DFT results

Within GGA-PBEsol, tetragonal TiRh is found to have a spin moment of titanium of 0.00 Bohr magnetons.
Within r2SCAN+D3, η-carbide-type Ti₄Ni₂O is found to have a spin moment of titanium of 0.39 Bohr magnetons and a spin moment of nickel of 0.35 Bohr magnetons.
Within revTPSS, B19 TiPt (Pmma) is found to have a spin moment of titanium of 0.00 Bohr magnetons.
TiCoSn (F4̄3m) was studied in r2SCAN+D4, where its spin moment of titanium equals 0.00 Bohr magnetons and its spin moment of cobalt equals 0.98 Bohr magnetons.
Within RPBE, Magnéli phase Ti₄O₇ is found to have a spin moment of titanium of 0.37 Bohr magnetons.
B19 TiPd was studied in r2SCANh, where its spin moment of titanium equals 0.82 Bohr magnetons.
Na₂Ti₂As₂O (I4/mmm) was studied in vdW-DF-cx, where its spin moment of titanium equals 0.06 Bohr magnetons.
Within LDA, perovskite YTiO₃ (Pnma) is found to have a spin moment of titanium of 0.34 Bohr magnetons. In the lab, it shows an ordered moment of 0.753 μB (for Ti, the component along the 7.6 Å axis, at 2 K, by neutron diffraction, on a powder).
Within LAK, CsCl-type TiCo is found to have a spin moment of titanium of 0.43 Bohr magnetons and a spin moment of cobalt of 1.68 Bohr magnetons.
CdI2-type TiCl2 (P-3m1) was studied in BEEF-vdW, where its spin moment of titanium equals 1.42 Bohr magnetons.
TiBr₂ (P3̄m1) was studied in SCAN, where its spin moment of titanium equals 1.55 Bohr magnetons.
Within r2SCANh, Ti₅Si₃ (P6₃/mcm) is found to have a spin moment of titanium of 0.00 Bohr magnetons.
Within revTPSS, C14 TiCr₂ (P6₃/mmc) is found to have a spin moment of titanium of 0.00 Bohr magnetons and a spin moment of chromium of 0.00 Bohr magnetons.
Within r²SCAN, A15 Ti₃Au is found to have a spin moment of titanium of 0.00 Bohr magnetons.
Within BLYP, TiOBr (Pmmn) (remark: it relaxed far from the starting structure) is found to have a spin moment of titanium of 0.63 Bohr magnetons.
Within HSEsol, CsCl-type TiFe is found to have a spin moment of titanium of 1.26 Bohr magnetons and a spin moment of iron of 2.62 Bohr magnetons.
Within HSE06, L10 TiAl is found to have a spin moment of titanium of 1.02 Bohr magnetons.
rhombohedral TiF3 (R-3c) was studied in HSEsol, where its spin moment of titanium equals 0.70 Bohr magnetons.
B2 TiNi (Pm-3m) was studied in r2SCAN+rVV10, where its spin moment of titanium equals 0.00 Bohr magnetons and its spin moment of nickel equals 0.00 Bohr magnetons.
Within BLYP, TiMn2 (P63/mmc) is found to have a spin moment of titanium of 0.06 Bohr magnetons and a spin moment of manganese of 0.56 Bohr magnetons.
Within r²SCAN, LiTi₂O₄ spinel is found to have a spin moment of titanium of 0.22 Bohr magnetons.
Within r2SCAN+D4, half-Heusler TiCoSb is found to have a spin moment of titanium of 0.00 Bohr magnetons and a spin moment of cobalt of 0.00 Bohr magnetons.
Within r2SCANh, TiNiSb (F-43m) is found to have a spin moment of titanium of 0.66 Bohr magnetons.
Within r2SCAN+D4, Ti5Ge3 (P63/mcm) is found to have a spin moment of titanium of 0.00 Bohr magnetons.